ordered In$_{0.8}$Al$_{0.2}$P$_{0.6}$As$_{0.4}$ (space group Cm, no. 8) by PBEsol → computed largest energy gap near the Fermi level 0.346 eV, computed HOMO-LUMO gap 0.346 eV
PbSn$_3$Se$_4$ (space group Pm$\bar{3}$m, no. 221) by PBE0 → computed largest energy gap near the Fermi level 0.495 eV, computed HOMO-LUMO gap 0.495 eV
Zr$_2$LaNaO$_6$ (space group Imm2, no. 44) by PBE0 → computed largest energy gap near the Fermi level 6.026 eV, computed HOMO-LUMO gap 6.026 eV
ordered Hf$_{0.5}$Zr$_{0.5}$O$_2$ (space group P$\bar{4}$m2, no. 115), neutral Hf on the Zr site, 24-atom simulation cell by PBE → computed largest energy gap near the Fermi level 4.317 eV, computed HOMO-LUMO gap 4.317 eV
ordered Cd$_{0.5}$Hg$_{0.5}$S$_{0.5}$Se$_{0.5}$ (space group R3m, no. 160), neutral Hg on the Se site, (0001) biaxial strain ε = -3% (indexed on the ordered crystal's axes), 28 atoms per cell by LDA → computed largest energy gap near the Fermi level 0.218 eV, computed HOMO-LUMO gap 0.000 eV
ordered W$_{0.5}$Mo$_{0.5}$SSe (space group P$\bar{6}$m2, no. 187) by LDA → computed largest energy gap near the Fermi level 0.761 eV, computed HOMO-LUMO gap 0.761 eV; vs measured: W0.5Mo0.5SSe (alloy, P63/mmc): optical gap = 1.74 eV (nanostructure, UV-Vis absorbance)
AgScO$_2$ (space group P6$_3$/mmc, no. 194) by HSE06 → computed largest energy gap near the Fermi level 3.551 eV, computed HOMO-LUMO gap 3.551 eV; vs measured: AgScO2 (R-3m): optical gap = 3.8 eV (powder, diffuse reflectance)
HfSi$_7$C$_8$ (space group Pm, no. 6), neutral Si monovacancy (site 2 of 7), 32-atom simulation cell by PBEsol (remark: doubtful: the cell, or its vacuum, may be too small for this result) → computed largest energy gap near the Fermi level 1.293 eV, computed HOMO-LUMO gap 1.293 eV
AlPSe4 (space group C2) by LDA → computed largest energy gap near the Fermi level 1.149 eV, computed HOMO-LUMO gap 1.149 eV
CdHgZn2S4 (space group P3m1) by HSE06 → computed largest energy gap near the Fermi level 1.825 eV, computed HOMO-LUMO gap 1.825 eV
AlAs, neutral Al interstitial, 32-atom simulation cell by RPBE → computed largest energy gap near the Fermi level 0.837 eV, computed HOMO-LUMO gap 0.000 eV; vs measured: undoped AlAs (F-43m): band gap = 2.2 eV (0 K)
ordered GaSe$_{0.75}$S$_{0.25}$ (space group P3m1, no. 156), Pb at the Ga position (site 3 of 4), x_Pb = 6.25% by HSEsol → computed largest energy gap near the Fermi level 0.374 eV
ordered Mg$_{0.875}$Zn$_{0.125}$O (space group Cmmm, no. 65) by PBE0@PBE → computed largest energy gap near the Fermi level 6.239 eV, computed HOMO-LUMO gap 6.239 eV
Sc2InN3 (space group I4/mmm), neutral N vacancy (next to 1 In and 5 Sc), 30-atom cell by PBE → computed largest energy gap near the Fermi level 0.390 eV, computed HOMO-LUMO gap 0.000 eV
ZnCo2S4 (space group I41/amd), P substituting for S, 1 in 16 by RPBE (remark: doubtful: the moment doesn't fit the electron count, so bands are partly filled on this k-mesh) → computed largest energy gap near the Fermi level 0.400 eV, computed HOMO-LUMO gap 0.000 eV
Ba$_2$H$_3$NO$_6$ (space group P$\bar{6}$2m, no. 189), K at the Ba position, 1/4 substitution by HSE06 → computed largest energy gap near the Fermi level 3.920 eV, computed HOMO-LUMO gap 0.182 eV, net magnetic moment of the simulation cell (spin only) 1 Bohr magnetons, maximum site-projected spin moment 0.138 Bohr magnetons
ordered ZnSe$_{0.5}$Te$_{0.25}$S$_{0.25}$ (space group I$\bar{4}$2m, no. 121), neutral Ar interstitial defect, 32-atom simulation cell by r2SCAN → computed largest energy gap near the Fermi level 1.345 eV, computed HOMO-LUMO gap 1.345 eV
AlInN2 (space group R3m) by HSE06@PBE → computed largest energy gap near the Fermi level 1.920 eV, computed HOMO-LUMO gap 1.920 eV; vs measured: Al0.5In0.5N (alloy, wurtzite, P63mc): optical gap = 2.56 eV (film, sputtered on sapphire, degenerate n-type 10^20-10^21 cm-3, Burstein-Moss shifted)
ordered Si$_{0.5}$Sn$_{0.5}$ (space group P$\bar{6}$m2, no. 187) by r2SCAN → computed largest energy gap near the Fermi level 0.370 eV, computed HOMO-LUMO gap 0.370 eV
Ga2Al2P3As (space group R3m), neutral P interstitial, 32-atom cell by r2SCAN → computed largest energy gap near the Fermi level 0.561 eV, computed HOMO-LUMO gap 0.000 eV
TiBaO$_3$ (space group Pmm2, no. 25), Nb at the Ti position, -3% biaxial strain in the (100) plane, 1/8 doping by PBEsol → computed largest energy gap near the Fermi level 1.824 eV, computed HOMO-LUMO gap 0.000 eV; vs measured: undoped TiBaO3 (tetragonal, P4mm): band gap = 3.3 eV
ordered Cd$_{0.5}$Zn$_{0.5}$GeO$_3$ (space group R3, no. 146), neutral Cd monovacancy, 40-atom simulation cell by PBE → computed largest energy gap near the Fermi level 2.032 eV, computed HOMO-LUMO gap 0.000 eV
Y3Au3Sb4 (space group I-43d), neutral Au-on-Sb antisite, 40-atom cell by PBEsol → computed largest energy gap near the Fermi level 0.237 eV, computed HOMO-LUMO gap 0.000 eV
InGaSeTe (space group P-6m2), under -0.5% of biaxial strain in the (0001) plane (on the ordered crystal's own axes) by PBE0 → computed largest energy gap near the Fermi level 1.279 eV, computed HOMO-LUMO gap 1.279 eV